First-principles data

According to an optimally tuned hybrid (PBE-based, with a spin-orbit correction), YBi(PO4)2 (I-4m2) has a calculated difference between the minimum direct gap and the fundamental gap with the optimally tuned hybrid functional of 0.08 eV.
According to r2SCAN meta-GGA, FeSi-type RhSn has a mean atomic volume of 17 Å3/atom. In experiments on it, the volume is 16.90 Å³/atom (diffraction).